Calculated properties

magnesium zinc germanide (Mg<sub>2</sub>ZnGe) (space group Cmcm, No. 63); SevenNet-0 (machine-learned potential) (remark: doubtful: it relaxed to a cell whose proportions differ from the given one's by over 8%); mean atomic volume: 18.9 Å³ per atom
Cr-Ru-Pt-Cd compound CrRuPt<sub>2</sub>Cd<sub>2</sub> (space group R3m, No. 160); r2SCAN meta-GGA (remark: doubtful: it includes the strain energy of another functional's geometry); ΔE<sub>f</sub>: 0.21 eV per atom
kutnohorite C<sub>2</sub>CaMnO<sub>6</sub>; DFT (PBEsol); mean atomic volume: 11.1 Å³ per atom
zinc-blende InP (space group F-43m), +2% biaxial strain in the (001) plane; DFT (PBEsol) (remark: without LO-TO splitting); highest optical phonon frequency at Γ: 293 1/cm [experimental value: unstrained InP (zincblende, F-43m): highest zone-centre phonon 308.2 cm⁻¹ (4.2 K, quoted from earlier work)]
sodium chlorostannate (Na<sub>2</sub>SnCl<sub>6</sub>) (space group Fm-3m, No. 225); PET-MAD-S 1.6 (machine-learned potential); mean atomic volume: 26.2 Å³ per atom
vanadium iron boride (VFeB<sub>8</sub>) (space group P2/m, No. 10); DFT (PBE) (remark: doubtful: it includes the strain energy of another functional's geometry); ΔE<sub>f</sub>: -0.25 eV per atom
In4SeS3 (space group P-6m2); r²SCAN+D3(BJ); m<sub>h</sub>* (harmonic average over directions): 0.322 m_e; total energy with respect to the P3m1-ordered phase: 0.023 meV/atom
zirconium nitride chloride (ZrNCl) (space group R-3m, No. 166), -1.5% biaxial strain parallel to (0001); r²SCAN+D3(BJ); calculated energy gap: 2.05 eV [experimental value: unstrained ZrNCl (R-3m): band gap 2.5 eV]
CaFe2B2O6 (space group I4/mcm); r2SCAN meta-GGA; total magnetic moment per atom: 0.00 μB per atom
karrooite (magnesium dititanate) (space group Cmcm, No. 63), -1% biaxial strain parallel to (100); DFT (PBEsol); mean atomic volume: 11.2 Å³ per atom [experimental value: unstrained MgTi2O5 (Cmcm): volume 11.37 Å³/atom (diffraction)]
AlGaPSb (space group R3m, No. 160); PET-OMat-S+D3(BJ) (machine-learned potential); ΔE<sub>f</sub>: -0.23 eV per atom
Ge<sub>3</sub>N<sub>8</sub>Zr<sub>3</sub> (space group R3, No. 146), -1% biaxial strain parallel to (0001); GLLB-SC; calculated min. direct gap: 3.973 eV
gallium lutetium aluminum oxide (Ga<sub>2</sub>LuAlO<sub>6</sub>) (space group R3, No. 146); r2SCAN meta-GGA; m<sub>h</sub>* (harmonic average over directions): 2.144 m_e
Gd-Cu-In compound Gd<sub>3</sub>Cu<sub>8</sub>In (space group P6<sub>3</sub>/mmc, No. 194); PBE+U; largest local magnetic moment (spin contribution): 7.030 μB
SnGeSe4 (space group P2/m), -1.5% biaxial strain in the (100) plane; DFT-LDA (remark: doubtful); average DOS within approximately ±0.2 eV of the Fermi level: 0.192 states/eV per atom; E<sub>strained</sub> − E<sub>unstrained</sub>: 3.433 meV/atom
CMoSZr (space group P3m1, No. 156), P3m1 ordering, 50% unlike pairs; DFT (PBE); average DOS within approximately ±0.4 eV of the Fermi level: 0.518 states/eV per atom
Zn-Bi compound ZnBi (space group Pbca, No. 61), under biaxial strain of +4.5% in the (001) plane, other dimensions fixed; PET-MAD-S 1.6 (machine-learned potential); E<sub>strained</sub> − E<sub>unstrained</sub>: 30.08 meV/atom; mean in-plane stress (negative in compression): 3.576 GPa
nickel thallium aluminum nitride (Ni<sub>6</sub>TlAlN<sub>2</sub>) (space group P4/mmm, No. 123), +2.25% biaxial strain parallel to (001); DFT (PBE); average DOS within approximately ±0.2 eV of the Fermi level: 0.665 states/eV per atom; E<sub>strained</sub> − E<sub>unstrained</sub>: 8.959 meV/atom; mean in-plane stress (negative in compression): 5.456 GPa
lutetium bismuth tantalum selenide (LuBiTa<sub>2</sub>Se<sub>8</sub>) (space group Cm, No. 8); DFT (PBE); mean atomic volume: 29.2 Å³ per atom
B1 calcia, under 6 GPa pressure; TPSS; calculated min. direct gap: 4.104 eV [experimental value: CaO (NaCl type, Fm-3m) at ambient pressure: smallest direct gap 6.88 eV (single crystal, 2 K, direct gap at X point)]
Ge<sub>3</sub>NiPt<sub>7</sub>Si<sub>5</sub> (space group Pm, No. 6), +1.2% biaxial strain parallel to (001); DFT (PBEsol); maximum first-shell bond length around platinum: 3.004 angstrom; ε<sub>zz</sub> (z normal to the (001) plane): -1.268 %
Ge2Si3C5 (space group P3m1); PET-OMat-S (machine-learned potential); ΔE<sub>f</sub>: 0.01 eV per atom
strontium cobalt phosphide (SrCo<sub>2</sub>P<sub>2</sub>) (space group I4/mmm, No. 139), uniaxial strain ε = +1.6% along [001]; DFT (PBE); total magnetic moment per atom: 0.12 μB per atom
InGaP2 (space group P3m1); MACE-MPA-0+D3(BJ) (machine-learned potential); ΔE<sub>f</sub>: -0.26 eV per atom
Li2Zn2PAs (space group R3m), +3.6% biaxial strain in the (0001) plane; AM05; E<sub>strained</sub> − E<sub>unstrained</sub>: 17.00 meV/atom; mean in-plane stress (negative in compression): 4.399 GPa
InO<sub>7</sub>Si<sub>2</sub>Y (space group C2, No. 5); SevenNet-l3i5 (machine-learned potential); mean atomic volume: 12.9 Å³ per atom
NaBiO2 (space group R-3m); r2SCAN meta-GGA; calculated energy gap: 1.30 eV
SiO2 (space group P6222); DFT (PBEsol); CBM effective mass: 0.52 m_e [experimental value: SiO2 (amorphous): electron mass 0.5 m_e (film, tunnelling effective mass, thermally grown thin oxide, Fowler-Nordheim tunnelling)]
cobalt zirconium silicide (Co<sub>2</sub>ZrSi<sub>2</sub>) (space group I4/mmm, No. 139), uniaxial strain ε = +3% along [001]; DFT (PBEsol); mean atomic volume: 13.4 Å³ per atom
L12 NbRu<sub>3</sub>; DFT (PBE); mean atomic volume: 14.7 Å³ per atom
cubic perovskite lanthanum aluminum oxide, +2.25% shear, axes [001] and [110]; DFT (PBEsol) (remark: doubtful); m<sub>h</sub>* (harmonic average over directions): 0.904 m_e
As<sub>4</sub>Ga<sub>5</sub>P (space group I-4m2, No. 119); LAK; m<sub>h</sub>* (harmonic average over directions): 0.154 m_e